When the (100) surface of Sc2Al3Ge2 in C2/m (4.8 Å film) is calculated with r2SCAN meta-GGA, the E_vac − EF is 4.09 eV.
When Hf2N in #164 is calculated with DFT (PBEsol), the mean atomic volume is 15.2 Å^3/atom.
We ran PET-OMat-S (machine-learned potential) on Li3Nb2VCo3Al3 in #9 and found that its shear modulus (VRH average) is 64.70 GPa, its Hill Young's modulus EH is 164.5 GPa, its highest zone-center phonon frequency of the computed cell is 505.2 1/cm, its ν_VRH is 0.272, its aggregate compressional wave velocity VP is 6.174 km s⁻¹ and its aggregate shear-wave velocity VS is 3.457 km s⁻¹.
We ran DFT (PBEsol) on the neutral Al self-interstitial in SrAl2As2 in #166 (35-atom cell) and found that its calculated gap between the highest occupied and lowest unoccupied levels is 0.000 eV.
When Au on the Ag site in SrMg4AgZn2 in #166 (1 in 4) is calculated with AM05 (remark: doubtful: it includes the strain energy of another functional's geometry), the ΔE_sub is -0.88 eV.
When the (11-20) surface of YRhAl4Ge2 in #166 (4.1 Å film) is calculated with HSE06 hybrid DFT, the calculated energy gap is 0.00 eV.
When ZrAuIn in #194 is calculated with DFT (PBEsol), the bulk modulus B0 is 125 GPa.
When Re substituting for Bi in rhombohedral Bi2Se3 in R-3m (1 in 14) is calculated with HSE06 hybrid DFT, the calculated largest Eg near the Fermi energy is 0.204 eV, the net μ_spin per cell is 2.007 μB and the largest local spin magnetic moment μ_spin is 1.549 μB. Experiment gives undoped Bi2Se3 (trigonal layered, R-3m) a band gap of 0.2 eV (optical measurement).
We ran DFT (PBEsol) on a neutral As antisite on the Ga site (site 6 of 6) in Ga6PAs4Sb in #8 (36-atom cell, from the pure elements) and found that its defect formation energy is 1.85 eV.
When the (1 1 0) surface of NiCu3 in #123 (3.5 Å film) is calculated with DFT (PBEsol), the E_vac − EF is 4.99 eV.
When Ta2WMo8 in #12 is calculated with PET-OMat-S (machine-learned potential), the shear modulus (VRH average) is 103.8 GPa, the Hill Young's modulus EH is 272.9 GPa, the ν_VRH is 0.314, the aggregate compressional wave velocity VP is 5.598 km s⁻¹, the aggregate shear-wave velocity VS is 2.914 km s⁻¹ and the Debye temperature ΘD from the average sound velocity is 383.6 K.
We ran DFT (PBEsol) on a neutral Ge monovacancy (site 2 of 3) in Sn2Si4C3Ge3 in #6 (24-atom cell) and found that its mean density of states in a window of roughly ±0.4 eV centred on EF is 0.207 states/eV per atom.
When a (110) film of FeSi (about 14 Å thick, with Ru for the outermost Fe) is calculated with HISS, the mean density of states in a window of roughly ±0.2 eV centred on EF is 0.150 states/eV per atom.
When a (10-10) film of Sc3IrGa2Al3 (about 12 Å thick (on the ordered crystal's own axes)) is calculated with r2SCAN meta-GGA, the mean density of states in a window of roughly ±0.2 eV centred on EF is 0.553 states/eV per atom.
We ran HSE06 hybrid DFT on a (010) film of Mg2ZnSi (about 8 Å thick (on the ordered crystal's own axes)) and found that its mean density of states in a window of roughly ±0.2 eV centred on EF is 0.379 states/eV per atom.
When a (001) film of Pt2Cu (about 11 Å thick, with Al for the outermost Pt) is calculated with DFT-LDA, the E_vac − EF is 4.73 eV.
We ran MACE-MPA-0 (machine-learned potential) on a neutral Zn monovacancy (5-fold site) in Y2AuZn5 in #11 (32-atom cell, from the pure elements) and found that its defect formation energy is 1.05 eV.
When a neutral O monovacancy (next to 1 Hf) in ordered La2Hf0.5Zr0.5O5 in #38 (48-atom cell, from the pure elements) is calculated with r2SCAN+D3(BJ), the defect formation energy is 6.87 eV.
When HfNiSiGe in #6 is calculated with DFT (PBEsol), the calculated density is 9.482 g cm⁻³, the mean nearest-neighbor separation is 2.374 Å, the average nearest-neighbor distance around Si (CN = 3) is 2.301 Å and the average nearest-neighbor distance around Ge (CN = 3) is 2.311 Å.
When P substituting for S (site 2 of 3) in K3HWOS4 in Pmn21 (1 in 16) is calculated with DFT (PBEsol), the ΔE_sub is 2.90 eV.
We ran HSE06 hybrid DFT on the (0 0 1) surface of LaIr4Ge6 in #121 (13.4 Å film) (remark: doubtful: it includes the strain energy of another functional's geometry) and found that its γ_surf is 1.34 J/m^2.
When P on the O site (next to 1 In and 2 Ta) in wolframite InTaO4 in #13 (6.25% P) is calculated with r2SCAN meta-GGA, the net μ_spin per cell is 1 μB and the largest local spin magnetic moment μ_spin is 0.429 μB.
When a neutral La vacancy (site 2 of 2) in La2GeMoO8 in I-4 (24-atom cell, from the pure elements) is calculated with HSE06 hybrid DFT (remark: doubtful: it includes the strain energy of another functional's geometry), the defect formation energy is 14.69 eV.
We ran SevenNet-0 (machine-learned potential) on In2GeTe6 in #15 (remark: without LO-TO splitting) and found that its highest phonon wavenumber at q = 0 (without LO–TO splitting) is 194 1/cm.
We ran DFT-LDA on the (1 0 0) surface of ordered Si0.5Ge0.25Sn0.25 in #40 (12.1 Å film, hydrogen-capped) and found that its VBM depth below vacuum is 4.34 eV.
We ran PBEsol+SOC on NaHoS2 in R-3m (remark: not the ground state) and found that its largest local spin magnetic moment μ_spin is 3.635 μB and its max. abs. orbital moment on a single atom is 3.802 μB.
We ran DFT (PBEsol) on a (001) film of Rh2Ni3 (about 13 Å thick ({110} on the underlying cubic axes)) and found that its cell length a is 2.594 Å, its unit-cell parameter b is 3.524 Å, its mean nearest-neighbor separation is 2.485 Å and its z_max − z_min of the atomic positions is 11.34 Å.
When the (1 1 0) surface of VTc in #221 (4.2 Å film) is calculated with DFT (PBEsol), the mean density of states in a window of roughly ±0.2 eV centred on EF is 1.159 states/eV per atom.
When the (11-20) surface of TaAlN2 in P3m1 (9.3 Å film) is calculated with r2SCAN meta-GGA, the calculated smallest direct gap is 0.467 eV.
We ran r2SCAN meta-GGA on the (0 1 0) surface of AlSb in #8 (9.6 Å film) (remark: doubtful: it includes the strain energy of another functional's geometry) and found that its γ_surf is 0.19 J/m^2.
When a neutral Ta monovacancy (15-fold site) in Ta4Al3 in #191 (28-atom cell, Al-rich) is calculated with PET-OMAD-S (machine-learned potential), the defect formation energy is 2.95 eV.
We ran PBEsol+DMFT on CoPdP in #129 and found that its long-time d-shell moment in the paramagnet (maximum over sites) is 0.027 μB and its largest instantaneous d-electron local moment is 1.353 μB.